First-principles data

ordered Hf0.5Ti0.5Se2 [Pc], substitutional nitrogen on the selenium site (N_{Se}) (site 3 of 4), 1-in-16 replacement by DFT (r2SCAN) → ΔE_sub 1.12 eV
SnBeS2 [Cm], ultrathin sheet, 4 layers thick by HSE06@PBE → theoretical electronic band gap 1.94 eV
Al2S3 (aluminium sulfide) [R-3c], (10-10) surface, 7.0 Å thick film by DFT (r2SCAN) → E_vac − E_VBM 6.27 eV
SnSiC2 [R3m], (11-20) surface, 5.0 Å film by DFT (LDA) (remark: doubtful: the gap is so narrow that the bands may be crossed or inverted) → theoretical min. direct gap 0.133 eV
BPC2, (110) film, about 11 Å thick ({112} on the underlying tetragonal axes), with In for the outermost B by HSE06@PBE → theoretical min. direct gap 1.366 eV
GaAl5N6 [P3m1], substitutional silicon on the nitrogen site (Si_{N}) (site 5 of 6), 1-in-24 replacement by PBE+D4 → theoretical max. energy gap near EF 0.403 eV, theoretical E_gap (HOMO-LUMO) 0.000 eV
FeB-type hafnium monosilicide, (100) surface, 10.2 Å thick film by DFT (r2SCAN) → electron work function 2.69 eV
In2SbBi [P4mm] by optB88-vdW → average DOS within approximately ±0.4 eV of the Fermi level 0.386 states/eV per atom
WMoGeSi3 [Amm2], neutral molybdenum-on-germanium antisite (Mo_{Ge}), 36-atom simulation cell, with respect to the elemental phases by DFT (r2SCAN) (remark: doubtful: it includes the strain energy of another functional's geometry) → E_f 2.97 eV
Ni [Fm-3m] by DFT-PBEsol → cell volume per atom 10.4 Å3/atom [lab value: volume 10.94 Å³/atom (293 K, diffraction)]
MgYTl [P-62m] by DFT (r2SCAN) → average DOS within approximately ±0.4 eV of the Fermi level 0.246 states/eV per atom
GeSi5N8 [Pm], Sb substituting for Si (site 5 of 5), 10% Sb by DFT-PBEsol → cell parameter a 7.723 angstrom, lattice parameter b 3.005 angstrom, lattice parameter c 7.679 angstrom, average distance from the dopant site to its 4 nearest neighbors 2.033 angstrom, volume change per atom 3.928 %